Compound; Space group; experiment; Method; Result
orthorhombic ordered Mg0.5Zn0.5O; Pna21; Mg0.5Zn0.5O (alloy, P63mc): band gap 4.5 eV (film); HSE06; "calculated least direct gap 3.87 eV; density 4.26 g/cm³; energy above competing phases 40 meV/atom"
GaGe2Bi; I-42d; -; r2SCAN+rVV10; rise of the highest Raman-active line for 1% of linear compression 13.1 cm⁻¹